Compound & Symmetry & Theory & Volume [Å³ per atom] & lab value \\
\hline
CsAs$_4$O$_6$I & No. 191 & optB86b-vdW & 19.8 & - \\
HfBrCl & No. 166 & HSE06+D3 & 21.5 & - \\
Ba$_2$ZnPN & No. 12 & r2SCAN+rVV10 & 26.3 & - \\
Ni$_6$InSb & No. 123 & r2SCAN & 12.6 & - \\
ThCuSi & No. 194 & r2SCAN & 20.2 & - \\
Sr$_2$RhTaO$_6$ & No. 14 & r2SCAN+rVV10 & 12.4 & - \\
LuBi$_2$O$_4$I & No. 123 & r2SCAN & 18.3 & volume 17.89 Å³/atom (diffraction) \\
La2GeI2 & P-3m1 & r2SCAN+rVV10 & 37.7 & volume 37.29 Å³/atom (diffraction) \\
LiGdCu2P2 & P-3m1 & r2SCAN & 15.1 & - \\
thallium(I) formate & No. 52 & r2SCAN & 15.6 & - \\
ordered CuBr$_{0.25}$Cl$_{0.75}$ & No. 215 & r2SCAN+rVV10 & 19.6 & - \\
HgU$_2$O$_7$ & No. 12 & r2SCAN+rVV10 & 13.2 & - \\
Ti$_3$Nb$_2$Ge$_3$ & No. 87 & r2SCAN & 16.1 & - \\
SnB2O3F2 & P31m & r2SCAN+rVV10 & 10.2 & - \\
Cs$_3$Cu$_2$I$_5$ & No. 62 & r2SCAN+rVV10 & 41.5 & volume 42.57 Å³/atom (diffraction) \\
Na$_5$Lu$_6$AuS$_{12}$ & No. 5 & r2SCAN & 22.1 & - \\